crystal  space group  case  lab value  functional  remark  result
gamma-Fe2SiO4  Fd-3m  +1.5% biaxial strain in the (001) plane  -  PET-OMat-S (machine-learned potential)  -  strain energy 2.128 meV per atom; mean in-plane stress (negative in compression) 2.018 GPa
Zn5MgO6  Cm  (001) plane strained biaxially by -1.6%  -  DFT (LDA)  -  direction-averaged hole mass mh (harmonic mean) 0.564 m_0; strain energy 3.308 meV per atom; mean in-plane stress (negative in compression) -2.917 GPa
PtNa2O2  Immm  -  -  hybrid DFT (HSE06)  -  calculated smallest valence-to-conduction band gap at the same k-point 3.295 eV
SbTe  P6_3/mmc  starting model isostructural with NiAs  -  PW91  doubtful: it includes the strain energy of another functional's geometry  E − E(P-3m1) 196.7 meV per atom
PdTe2  -  sheet, -1% biaxial strain in its plane  -  HSE06@PBE  -  ionisation energy 5.58 eV
Ga3PAsSb  Imm2  uniaxial [001] strain of -1.2%  -  HSE06@PBE  -  calculated smallest valence-to-conduction band gap at the same k-point 1.037 eV
AlAuCdS4  R3m  -  -  MACE-MPA-0 (machine-learned potential)  doubtful: it relaxed to a cell whose proportions differ from the given one's by over 8%  C11 97.94 GPa; C12 66.95 GPa; C13 52.61 GPa; C33 74.14 GPa; C44 8.01 GPa
SiO2  Cc  -3.6% uniaxial strain along [010]  unstrained SiO2 (P42/mnm): optical gap = 8.75 eV (single crystal, 290 K, optical absorption threshold)  DFT (r2SCAN)  -  calculated smallest valence-to-conduction band gap at the same k-point 6.424 eV
GaBAs2  R3m  (10-10) plane strained biaxially by -1%  -  DFT (PBEsol)  doubtful: the gap is so narrow that the bands may be crossed or inverted  calculated smallest valence-to-conduction band gap at the same k-point 0.221 eV
Sn3Te2  P2_1/m  -  -  DFT (PBEsol)  -  density of states within about 0.2 eV of the Fermi energy 0.349 states/eV per atom
wurtzite cadmium(II) telluride  -  P = 2 GPa  CdTe (F-43m) at ambient pressure: volume = 34.01 Å³/atom (diffraction)  DFT (PBEsol)  -  volume 32.9 Å3/atom
ordered WS1.5Te0.5  Pmc2_1  -3.6% strain along the [100] axis, no transverse cell relaxation  -  PET-OMat-S+D3(BJ) (machine-learned potential)  -  strain energy 16.82 meV per atom; uniaxial tensile stress (negative in compression) -7.905 GPa
Zn2MgTe3  Imm2  -  -  DFT (LDA)  -  direction-averaged hole mass mh (harmonic mean) 0.243 m_0
Zr2Zn  I4/mmm  -  -  PET-MAD-S 1.6 (machine-learned potential)  -  bulk elastic modulus 92 GPa
rutile tungsten(IV) oxide  P4_2/mnm  -  WO2 (monoclinic, P21/c): formation enthalpy = -589.5 kJ/mol (298 K)  WC  -  E_f -1.97 eV per atom
CuNaO  I4/mmm  (001) plane strained biaxially by -1.2%  unstrained CuNaO (I4/mmm): volume = 15.27 Å³/atom (diffraction)  DFT (PBE)  -  volume 15.4 Å3/atom